| Formula | Symmetry | Case | Theory | Remark | Result | experiment |
|---|---|---|---|---|---|---|
| MgRuO3 | R-3 | - | PET-OMat-S (machine-learned potential) | - | lowest zone-centre optic mode frequency (negative when imaginary) 132.1 1/cm | - |
| ordered TiSi0.5Ge1.5 | C2 | -1% axial strain in the [001] direction | r²SCAN | - | cell volume per atom 15 Å3/atom | - |
| In3PAs2 | Imm2 | - | r2SCAN+rVV10 | - | ΔE_f -0.4 eV per atom | - |
| C1 N2 Ta3 | Pmm2 | -2.4% strain along the [100] axis, no transverse cell relaxation | PBEsol | - | near-Fermi-level density of states (DOS, window half-width ≈ 0.4 eV) 0.239 states/eV per atom; E(ε) − E(0) 15.09 meV/atom; axial stress under uniaxial loading (tensile positive) -17.95 GPa | - |
| ordered Mg0.75Zn0.25Se | Cmmm | - | HSE06@PBE | - | theoretical smallest valence-to-conduction band gap at the same k-point 1.513 eV | - |
| Se1 Te2 Zn3 | Imm2 | - | PBEsol | doubtful | direction-averaged optical dielectric constant 8.688; mean long-wavelength refractive index 2.948 | - |
| Mo2 Nb1 W2 | Fmmm | under biaxial strain of +2% in the (100) plane | PET-MAD-S 1.6 (machine-learned potential) | - | cell volume per atom 17 Å3/atom | - |
| Al3 As2 Sb1 | P3m1 | under biaxial strain of +1% in the (10-10) plane | PET-OMat-S (machine-learned potential) | - | cell volume per atom 26 Å3/atom | - |
| In2GaAlO6 | P-6m2 | - | r²SCAN | - | lowest zone-centre optic mode frequency (negative when imaginary) 91.55 1/cm | - |
| H4 K4 Ni1 Pt1 | P4/mmm | -3% axial strain in the [110] direction | AM05 | doubtful: the gap is so narrow that the bands may be crossed or inverted | theoretical band gap 0.1 eV | - |
| Al1 Be4 Cu1 | F-43m | - | PBE | - | near-Fermi-level density of states (DOS, window half-width ≈ 0.2 eV) 0.139 states/eV per atom | - |
| B1 N1 | Fmm2 | - | GW (G0W0@PBE) | - | theoretical band gap 5.0 eV | B1 N1 (hexagonal, P63/mmc): band gap 6.4 eV (approximate) |
| Au1 In2 Ni2 | P3m1 | - | PBEsol | - | cell volume per atom 17 Å3/atom | - |
| CoNiSi4 | P4/mmm | - | MACE-MPA-0 (machine-learned potential) | - | ΔE_f -0.4 eV per atom | - |
| ordered Nb0.5Ta0.5VO4 | Pm | under biaxial strain of +1.5% in the (001) plane | PBE | - | length of lattice vector a 4.797 angstrom; lattice constant b 3.081 angstrom; unit-cell edge length c 9.308 angstrom; density ρ 6.081 g cm⁻³; mean nearest-neighbour (NN) spacing 1.933 angstrom; minimum first-shell distance around Ta 1.892 angstrom | - |
| zinc-blende GaP | F-43m | under biaxial strain of +2% in the (110) plane | GFN1-xTB (tight binding) | - | E(ε) − E(0) 7.781 meV/atom; average in-plane stress (tensile positive) 2.695 GPa | - |
| fcc Ti | - | - | LDA | - | near-Fermi-level density of states (DOS, window half-width ≈ 0.2 eV) 1.586 states/eV per atom; mean Fermi velocity ⟨v_F⟩ 3.771 10⁵ m/s | - |
| Bi1 Ca2 | I4/mmm | - | PBE | doubtful | VRH shear modulus G 23.00 GPa; VRH-averaged elastic modulus E 55.43 GPa; elastic constant C11 54.94 GPa; elastic constant C12 15.52 GPa; elastic constant C13 16.46 GPa; elastic constant C33 79.10 GPa | - |
| zinc-blende ZnS | - | - | PBEsol | - | cell volume per atom 19 Å3/atom | volume 19.84 Å³/atom (diffraction) |
| alpha-NaS | P-62m | -1% uniaxial strain along [1-100] | PBE | - | CBM effective mass 0.38 m₀ | - |
| Sr2ZrSnO6 | P4/mcc | - | PBE | doubtful | directional harmonic mean hole mass ⟨1/m_h*⟩⁻¹ 2.361 m₀ | - |
| Ge3 Mn1 Ni4 | I4/mmm | in the unit cell of Ni4MnCu3 | PBE | - | theoretical band gap 0.0 eV | - |
| rock-salt TlCl | - | - | revPBE+SOC | - | theoretical band gap 2.3 eV | TlCl (cubic, Pm-3m): band gap 3.2 eV |
| AuGa2 | Fm-3m | - | PBEsol | - | near-Fermi-level density of states (DOS, window half-width ≈ 0.2 eV) 0.304 states/eV per atom; mean Fermi velocity ⟨v_F⟩ 11.29 10⁵ m/s; m.p. 693.1 K | melting point 764 K |
| Na3SbTe4 | Pm-3m | - | PBEsol | - | cell volume per atom 30 Å3/atom | - |
| Fe1 K1 O6 Te2 | P6_3mc | - | r²SCAN | - | magnetization M 0.5 μB per atom | - |
| In6Se7 | P21/m | +1.6% uniaxial strain along [010], other dimensions held | PBEsol | - | E(ε) − E(0) 1.468 meV/atom; axial stress under uniaxial loading (tensile positive) 1.188 GPa | - |
| N5 Sc3 Y2 | I4/mmm | - | PBE | - | ΔE_f -1.8 eV per atom | - |
| Al1 N1 | Fm-3m | - | PET-MAD-S 1.6 (machine-learned potential) | - | cell volume per atom 8 Å3/atom | Al1 N1 (P63mc): volume 10.43 Å³/atom (diffraction) |
| Al11 Ni2 Ta1 Ti2 | P4mm | +3% (100) biaxial strain, out-of-plane dimension fixed | EAM (force field) | - | E(ε) − E(0) 12.19 meV/atom; average in-plane stress (tensile positive) 3.807 GPa | - |
| Al1 N3 Sc2 | Immm | under biaxial strain of +1.5% in the (001) plane | PBEsol | - | lowest zone-centre optic mode frequency (negative when imaginary) -70.66 1/cm | - |
| ordered Mg0.25Cd0.25Zn0.5O | Amm2 | under biaxial strain of +2.4% in the (001) plane | PBE | - | directional harmonic mean hole mass ⟨1/m_h*⟩⁻¹ 0.508 m₀; E(ε) − E(0) 8.125 meV/atom; average in-plane stress (tensile positive) 3.929 GPa | - |